[r²SCAN] Pd3In (P63/mmc), (10-10) surface, 9.8 Å film: mean distance to the nearest neighbour = 2.772 Å, distance between the film's outermost nuclei = 8.034 Å, shortest distance between two atoms = 2.747 Å
[DFT-LDA] CaF2-type iron disilicide, (110) surface plane, 9.4 Å thin film: work function = 4.86 eV; vs experiment: FeSi2 (Cmce): work function 4.7 eV (film, ultraviolet photoelectron spectroscopy)
[SCAN] cubic SnCaSr (No. 216), (110) surface plane, 10.9 Å thin film: electron affinity = 2.70 eV
[r2SCAN+rVV10] trigonal Sn₂SiGeTe₆ (No. 157): density = 5.775 g/cm³, mean distance to the nearest neighbour = 2.619 Å, lattice constant a = 7.138 Å, lattice constant c = 7.192 Å, mean distance from Si to its 4 nearest neighbours = 2.477 Å, mean distance from Ge to its 4 nearest neighbours = 2.536 Å
[HSE] Mg2CdZn3S6 (Cm): lattice constant a = 20.61 Å, lattice constant b = 3.943 Å, lattice constant c = 6.420 Å
[BEEF-vdW] orthorhombic Hf₂YN₃ (No. 71), neutral nitrogen monovacancy (site 1 of 2), 30-atom simulation cell, with respect to the elemental phases (remark: doubtful: it includes the strain energy of another functional's geometry): formation energy = 3.38 eV
[HSE] trigonal Cr₄Mo₂V₃ (No. 164), (101̄0) surface plane, 10.8 Å thin film (remark: doubtful: it includes the strain energy of another functional's geometry): surface energy = 3.58 J/m²
[r²SCAN] cubic Nb₄BaLi₃O₁₂ (No. 204), neutral carbon interstitial, 40-atom supercell: density of states within about 0.4 eV of the Fermi level = 0.120 states/eV per atom
[r2SCAN+D3(BJ)] monoclinic titanous chloride (No. 15), neutral chlorine monovacancy (site 3 of 3), 32-atom supercell: net spin moment of the cell = 9 μB, largest spin moment on one atom = 1.177 μB
[r2SCAN+rVV10] Nb2NiGe2 (C2/m), (001) surface, 8.2 Å film: calculated band gap = 0.00 eV
[BEEF-vdW] orthorhombic NiCo₃Fe₄ (No. 47), neutral antisite nickel on the iron sublattice (next to 4 Co and 4 Ni), 32-atom supercell: density of states within about 0.4 eV of the Fermi level = 0.897 states/eV per atom, spin polarisation near the Fermi level = -69.14 %, net spin moment of the cell = 64.48 μB, largest spin moment on one atom = 2.741 μB
[r²SCAN] tetragonal Co₅ZrHf₄ (No. 123) (remark: doubtful): magnetic moment = 0.48 μB per atom
[r²SCAN] rhombohedral AlZnAsS (No. 160), (112̄0) surface plane, 3.9 Å thin film: electron affinity = 3.10 eV
[r²SCAN] monoclinic Au₂Rb₄O (No. 12): calculated band gap = 0.80 eV
[r2SCAN+rVV10] monoclinic MnMgF₄ (No. 15), (001) surface plane, 7.3 Å thin film: ionization energy = 6.34 eV
[r2SCAN+D3(BJ)-ATM] tetragonal ScLa₄Mg₃ (No. 123), (110) surface plane, 13.7 Å thin film (remark: doubtful: the cells may differ in a second way, such as a distortion that only some of them made, so their differences needn't come from the stated change): work function = 3.03 eV